Computed values

* sodium metagallate (space group Pbca): DFT-r2SCAN mean atomic volume 13 A^3/atom; vs observed: volume 13.04 Å³/atom (295 K, diffraction)
* MgZnTeS (space group R3m): DFT-HSE06 theoretical Eg 2.4 eV
* intermetallic MnFe6Co5(010) surface (space group Cmmm): DFT-r2SCAN surface energy γ 2.6 J/m^2
* Cu2HgGeSe3S(001) surface (space group Cm): DFT-r2SCAN r2SCAN molecular adsorption energy of CH4 -0.07 eV
* MgP2 (magnesium phosphide) (space group Pna2_1): evGW0 theoretical Eg 2.4 eV
* TiTc2Sb (titanium technetium antimonide) (space group Fm-3m), (210) face: r2SCAN+rVV10 surface energy γ 2.6 J/m^2
* Tl2Sr3O6 (thallium strontium oxide) (space group Pbam): DFT-r2SCAN net spin moment 0.0 μB/atom
* Ba6ZrO8 (barium zirconium oxide) (space group Fm-3m): DFT-r2SCAN ρ 5.54 g/cm3, energy above the lowest-energy combination of other phases 57 meV atom⁻¹, E_coh 5.70 eV/atom
* RbLiSe (rubidium lithium selenide) (space group P4/nmm): DFT-HSE06 theoretical Eg 3.4 eV
* Cs3(SeH)Se(101) surface (space group P2_1/c): r2SCAN+rVV10 surface energy γ 0.3 J/m^2
* MgRh6SiAs3 (space group P-6m2): DFT-r2SCAN ρ 9.11 g/cm3, energy above the lowest-energy combination of other phases -10 meV atom⁻¹, E_coh 5.01 eV/atom, DOS at EF 0.43 per eV per atom
* InGe (indium germanide) (space group F-43m): r2SCAN+rVV10 ρ 5.43 g/cm3, E_coh 3.07 eV/atom, DOS at EF 0.641 per eV per atom
* intermetallic Sc6Cu2Al (space group Immm): r2SCAN+rVV10 (remark: the magnetic order is undecided) net spin moment 0.1 μB/atom
* Fe3InSn2 (space group P6/mmm): DFT-r2SCAN ρ 7.94 g/cm3, E_coh 3.77 eV/atom, DOS at EF 0.40 per eV per atom
* intermetallic ZrNi2Rh(221) surface (space group Cmcm): DFT-r2SCAN surface energy γ 2.3 J/m^2
* Pd3Te2 (palladium telluride) (space group Cmcm), (130) face, slab: large: DFT-r2SCAN E_ads(O) from r2SCAN 2.26 eV, r2SCAN Ead(CO) -0.51 eV, atomic oxygen adsorption energy minus CO adsorption energy from the r²SCAN meta-GGA 2.773 eV